First-principles data

Cd3Ga3Bi3SeS2 (space group Cm) by HSE06 => volume 29 Å³/atom
Zr4Mo4Al3Ga (space group Amm2) by LDA => calculated band gap 0.0 eV
titanium dioxide(B), uniaxially strained by +1.5% along [001] by r2SCAN => lattice constant a 12.15 Å, lattice constant b 3.722 Å, lattice constant c 6.658 Å, density 3.696 g/cm³, mean distance to the nearest neighbour 1.850 Å, shortest distance from O to its first shell of neighbours 1.768 Å; vs measured: TiO2 (C2/m): a = 12.197, b = 3.754, c = 6.535 Å (on the paper's own axes); unstrained TiO2 (TiO2(B), monoclinic, C2/m): density 3.73 g/cm³
Al4BAs3P2 (space group R3m) by N12 => hole mass (harmonic mean over directions) 0.242 m_e
BaInAlTe4 (space group P4/nbm) by r2SCAN => mean electronic relative permittivity 6.646, long-wavelength refractive index (mean over directions) 2.578
RbCsAg3AuP2 (space group Cm) by HSE06 (remark: doubtful: it includes the strain energy of another functional's geometry) => energy of mixing from RbCsAu4P2 and RbCsAg4P2 in the I-4m2 structure -1.433 meV/atom
MgAl2Te4 (space group I-4) by PET-OMat-S (machine-learned potential) => elastic constant C44 23.22 GPa, Poisson's ratio (Hill average) 0.246, longitudinal speed of sound in a polycrystal 3.344 km/s, transverse speed of sound in a polycrystal 1.940 km/s, elastic Debye temperature 198.9 K
Be4Se3O (space group P-43m), +2% uniaxial strain along [110] by N12 => volume 14 Å³/atom
W3Hg (space group Pm-3n), lattice parameters set to Ta3Hg values by PBEsol => calculated band gap 0.0 eV
Zr2VC3 (space group P-3m1) by HSE06 => bulk modulus 264 GPa
Au10ZnAg (space group C2/m) by HSE06 => density of states within about 0.4 eV of the Fermi level 0.236 states/eV per atom, energy of mixing from Au5Ag and Au5Zn in the Cmmm structure -1.687 meV/atom
Mg2LaSc3Zr2O2 (space group Fmmm) by r2SCAN => formation energy -1.2 eV/atom
InGa6As7 (space group I-4m2) by PET-MAD-S 1.6 (machine-learned potential) (remark: without LO-TO splitting) => highest zone-center phonon frequency 279 cm-1
MgGa2Te4 (space group I-4) by MS1 (remark: doubtful) => mean electron effective mass 0.46 m_e
Bi7SbO12 (space group P1) by r2SCAN => volume 18 Å³/atom
MnSnNi10 (space group C2/m) by HSE06 (remark: doubtful: the cell isn't fully relaxed) => calculated band gap 0.0 eV
HfTaCu (space group I4mm) by r2SCAN => formation energy 0.0 eV/atom
CoRh2Ni (space group I-4m2) by SevenNet-l3i5 (machine-learned potential) => bulk modulus 259 GPa
Zr3PdAu5Al3 (space group Imm2) by EAM (force field) (remark: doubtful: the cell and its end members may not have kept one structure) => energy of mixing from ZrAu2Al and ZrPd2Al in the Fm-3m structure 0.429 meV/atom
MnZn3Te4 (space group P-42m) by HSE06 => lattice constant a 6.209 Å, lattice constant c 6.206 Å, density 5.285 g/cm³, mean distance to the nearest neighbour 2.680 Å, shortest distance from Zn to its first shell of neighbours 2.671 Å, longest distance from Zn to its first shell of neighbours 2.672 Å
In3AlS6 (space group Cm) by rVV10 => volume 23 Å³/atom
Sn4S2SeTe (space group R3m) by MACE-MPA-0 (machine-learned potential) => volume 28 Å³/atom
YScAl2N4 (space group C2/m) by HSE06 => calculated band gap 1.9 eV
LiBSnO4 (space group I-4) by optPBE-vdW => calculated band gap 2.7 eV
Nb3Ir2NiZnAl2 (space group Amm2) by PBEsol => lowest optical phonon at the zone centre (negative if imaginary) 100.8 cm⁻¹, electrons' mean free path at 300 K 4.538 nm
LuInB2O6 (space group R-3) by MS1 => mean electron effective mass 0.55 m_e
PdCu2 (space group C2/m) by r2SCAN (remark: without LO-TO splitting) => highest zone-center phonon frequency 243 cm-1
BaCaZnBi2 (space group Cmc21), biaxially strained by +1.5% in the (001) plane by r2SCAN (remark: without LO-TO splitting) => highest zone-center phonon frequency 214 cm-1
RbAgCl2 (space group P4/nmm) by HSE06 => volume 31 Å³/atom
rock salt titanium nitride, biaxially strained by -1% in the (111) plane by HSE06 => volume 9 Å³/atom; vs measured: unstrained TiN (Fm-3m): volume 9.49 Å³/atom (diffraction)
CuSeO3 (space group P-1) by rVV10 (remark: not the ground state) => net magnetic moment 0.2 μB/atom; vs measured: CuSeO3 (Pnma): saturation moment per atom 0.16 μB (powder, SQUID magnetometry in 1 T)
CdMn2NAs (space group Cmcm) by r2SCAN (remark: doubtful: it relaxed to a cell whose proportions differ from the given one's by over 8%; without LO-TO splitting) => highest zone-center phonon frequency 688 cm-1